{"compound": "wurtzite SeZn", "method": "PBE0", "computed band-gap energy [eV]": 3.0, "observed": "band gap 2.8 eV (wurtzite, 0 K, direct)"}
{"compound": "ordered In0.25Al0.75Sb", "space_group": "No. 156", "system": "+3% (11-20) biaxial strain, out-of-plane dimension fixed", "method": "PET-OMat-S (machine-learned potential)", "strain energy per atom [meV per atom]": 18.19, "direction-averaged in-plane stress σ_ip (positive for tension) [GPa]": 2.864}
{"compound": "Ag2La2O5", "space_group": "No. 12", "method": "DFT-r2SCAN", "wavenumber of the lowest-lying optical phonon at the Brillouin zone centre (negative if imaginary) [cm⁻¹]": 68.51}
{"compound": "InNi3Sn2", "space_group": "No. 191", "method": "N12", "remark": "doubtful", "D(E) averaged from about 0.2 eV below to about 0.2 eV above E_F [states/eV per atom]": 0.320}
{"compound": "Ag2Pd3Sn2", "space_group": "No. 160", "method": "PET-OMAD-S (machine-learned potential)", "cell volume per atom [Å³/atom]": 18}
{"compound": "KNa2PS4", "space_group": "No. 121", "method": "DFT-HSE06", "remark": "doubtful: it includes the strain energy of another functional's geometry", "enthalpy of formation [eV per atom]": -1.0}
{"compound": "MgMoRh2", "space_group": "No. 123", "method": "BLYP", "enthalpy of formation [eV per atom]": -0.4}
{"compound": "AgO", "space_group": "P42/mmc", "method": "SCAN+rVV10", "enthalpy of formation [eV per atom]": -0.2, "observed": "Ag2O2 (P21/c): formation enthalpy -5.8 kcal/mol, or -0.0629 eV/atom (298 K)"}
{"compound": "CdSe6Zn5", "space_group": "No. 156", "method": "DFT (LDA)", "cell volume per atom [Å³/atom]": 23}
{"compound": "IrSn2", "space_group": "No. 225", "method": "DFT-PBEsol", "cell volume per atom [Å³/atom]": 21, "observed": "volume 21.22 Å³/atom (diffraction)"}
{"compound": "Al2TiW2", "space_group": "No. 127", "method": "DFT-r2SCAN", "enthalpy of formation [eV per atom]": -0.1}
{"compound": "Au4Ti", "space_group": "No. 139", "method": "DFT-r2SCAN", "remark": "doubtful: it relaxed to a cell whose proportions differ from the given one's by over 8%; without LO-TO splitting", "highest-frequency Γ mode without LO–TO splitting [cm⁻¹]": 220}